DFT results

- ScTiAg4Al2 [P4/mmm]: r²SCAN basal-plane ρe-ph at 300 K 19.60 micro-ohm cm, c-axis electron-phonon resistivity at 300 K 20.54 micro-ohm cm, electron-phonon coupling constant λ 0.248, electronic mean free path ℓ at 300 K 9.742 nm
- K2ZnGeO4 [I-4]: PBEsol calculated energy gap 2.89 eV
- CdHgS2 [R3m], under 1.5 GPa pressure: HISS calculated direct gap Eg,dir 1.501 eV
- Pb3GeO4 [I4mm]: mBJ calculated energy gap 1.92 eV
- TaNb3N4O4 [Cm]: AM05 (remark: doubtful: it includes the strain energy of another functional's geometry) mixing enthalpy with respect to C2/m TaNO and C2/m NbNO 6.797 meV per atom
- L12 Pt3Pd: r²SCAN (remark: without LO-TO splitting) ω_max(Γ) 204 cm^-1
- BeZnSe2 [Pna21]: r²SCAN (remark: without LO-TO splitting) ω_max(Γ) 511 cm^-1
- A-type Gd2O3, ε_biax = -3.6% in the (10-10) plane: r²SCAN (remark: without LO-TO splitting) ω_max(Γ) 497 cm^-1 [observed: unstrained Gd2O3 (Ia-3): highest zone-centre phonon = 569 cm⁻¹ (powder, Raman)]
- AuCoTe2 [P63/mmc]: PBEsol+DMFT largest paramagnetic-state d-shell local moment at long times 0.145 Bohr magnetons, largest instantaneous d-shell moment m_inst 1.299 Bohr magnetons, effective mass enhancement 1.245
- MgAu2ZnAl [P3m1]: HSE06 bulk modulus B 93 GPa
- TaNbAu8 [Cmmm]: TASK calculated energy gap 0.00 eV
- RbLiTeI6 [P312]: PET-MAD-S 1.6 (machine-learned potential) (remark: without LO-TO splitting) ω_max(Γ) 218 cm^-1
- YScIn2N4 [P4/mmm]: PET-OMAD-S (machine-learned potential) atomic volume 12.8 Å³/atom
- RbLiMgS2 [I-4m2]: PBEsol n∞ (orientational average) 1.961, optical anisotropy Δn (ne − no) -0.071
- post-perovskite MgGeO3, uniaxially strained by +1.5% along [010]: r²SCAN atomic volume 9.2 Å³/atom [observed: unstrained MgGeO3 (C2/c): volume = 10.88 Å³/atom (293 K, diffraction)]
- InAl4NAs4 [R3m], on the lattice of InGa4NAs4: PET-MAD-S 1.6 (machine-learned potential) (remark: without LO-TO splitting) ω_max(Γ) 699 cm^-1
- FrK2I2Br [Cm]: PET-MAD-S 1.6 (machine-learned potential) atomic volume 47.1 Å³/atom
- Y2Mn4SnSi3 [Amm2]: r²SCAN near-Fermi-level density of states (DOS, window half-width ≈ 0.4 eV) 0.586 states/eV per atom, near-EF spin polarization -10.72 %, maximum zone-centre vibrational frequency of the computational cell 373.8 cm^-1, highest spin moment of any atom 2.560 Bohr magnetons, mixing enthalpy with respect to I4/mmm YMn2Si2 and I4/mmm YMn2Sn2 64.83 meV per atom
- BaPbTi2O6 [P4mm]: r²SCAN E_f -2.97 eV atom⁻¹
- BaAg2Sn3 [P6/mmm]: PBEsol atomic volume 26.1 Å³/atom
- In2Ga2SSe3 [Pm], ε_biax = -1% in the (001) plane: r2SCAN+D4 atomic volume 26.0 Å³/atom
- CoZn3 [I4/mmm], lattice parameters set to CoPt3 values: PBEsol lowest optical phonon frequency at Γ (imaginary shown as negative) 101.6 cm^-1
- TaTi2Ni6Al3 [Immm]: LDA (VWN) near-Fermi-level density of states (DOS, window half-width ≈ 0.4 eV) 0.745 states/eV per atom
- Ag3AsO4 [P-43n]: PET-OMAD-S (machine-learned potential) lowest optical phonon frequency at Γ (imaginary shown as negative) -33.22 cm^-1